Within PBE, NbMnP in #62 (-1% uniaxial strain along [010]) is found to have an average DOS within approximately ±0.4 eV of the Fermi level of 0.797 states/eV per atom, a degree of spin polarisation around EF of -41.13 %, a largest atomic spin magnetic moment of 1.207 Bohr magnetons, a strain-induced change in total energy of 0.545 meV atom⁻¹ and a longitudinal stress in uniaxial tension (+) or compression (−) of -0.864 GPa. When unstrained NbMnP (orthorhombic Pnma) is measured, the ordered moment is 1.2 μB (for Mn, earlier magnetic structure determination).
Within r2SCAN, Zr2Si3O10 in #5 is found to have an average distance from the Zr site to its 4 nearest neighbors of 1.959 Å.
Within PBE, AgGaOS in #156 (at 7.5 GPa) is found to have an average DOS within approximately ±0.2 eV of the Fermi level of 0.331 states/eV per atom.
Hf2Zr2TiN5 in R-3m was studied in PBEsol, where its ΔHf equals -1.95 eV per atom.
Na3PS4 in I-43m (+4.5% uniaxial strain along [111]) was studied in PBEsol, where its calculated band gap equals 2.06 eV. Experimentally, unstrained Na3PS4 (P-421c) has a band gap of 4.05 eV (powder, UV-vis diffuse reflectance).
Within PBEsol, SiSe2 in #122 is found to have a static dielectric constant ε0 of 9.2.
Within PBE, Ta2Nb2C2TeS in #25 is found to have an average DOS within approximately ±0.2 eV of the Fermi level of 0.383 states/eV per atom.
Within MACE-MPA-0 (machine-learned potential), rock-salt GaAs in Fm-3m is found to have a mean atomic volume of 19.0 Å³/atom. As measured, GaAs (F-43m) has a volume of 22.59 Å³/atom (diffraction).
Within PBEsol+SOC, Gd2O2Te in #139 is found to have a magnetization M of 2.78 μ_B/atom.
Within PBE, MgTm4Co in F-43m is found to have a ΔHf of -0.16 eV per atom.
Within PBEsol+D3(BJ), Rb2LiBiCl6 in P4/mmm (on the lattice of Cs2LiBiCl6) is found to have a calculated band gap of 1.13 eV.
ordered In0.5Ga0.5P in #156 (+4.5% shear strain between [11-20] and [1-100]) was studied in PBEsol, where its average nearest-neighbor distance equals 2.399 Å, its shortest P–neighbor distance in the first coordination shell equals 2.356 Å and its longest center-to-vertex distance in the P coordination polyhedron equals 2.544 Å.
Within PBEsol, PdAu7 in #65 (-2% uniaxial strain along [100]) is found to have an a of 5.665 Å, a unit-cell edge length b of 16.35 Å, a cell parameter along the c axis of 2.915 Å, a density of 18.27 g cm⁻³, an average nearest-neighbor distance of 2.814 Å and a shortest Au–neighbor distance in the first coordination shell of 2.796 Å.
Ca2ZrTiO6 in P4/mmm was studied in SevenNet-l3i5 (machine-learned potential), where its elastic stiffness c44 equals 69.11 GPa.
Pb8Cd2S5Te5 in #8 (+2% uniaxial strain along [100]) was studied in r2SCAN, where its effective mass of electrons equals 0.30 m_0.
Within PET-OMAD-S (machine-learned potential), PdAgCu2 in P4/mmm is found to have a Hill-averaged shear modulus GH of 48.60 GPa, a modulus of elasticity (Hill average) of 131.5 GPa, an elastic stiffness c11 of 203.1 GPa, an elastic stiffness c12 of 115.5 GPa, an elastic stiffness c13 of 137.3 GPa and an elastic stiffness c33 of 162.1 GPa.